When trigonal CaInVF6 in P312 (-0.75% [0001] uniaxial strain) is calculated with r²SCAN+rVV10, the net magnetic moment μ is 0.22 μ_B/atom.

When ZrO2 (P21/c) is measured, the volume is 11.70 Å³/atom (diffraction). We ran DFT-PBEsol on anatase-type zirconium(IV) oxide and found that its average volume per atom is 14.2 Å³/atom.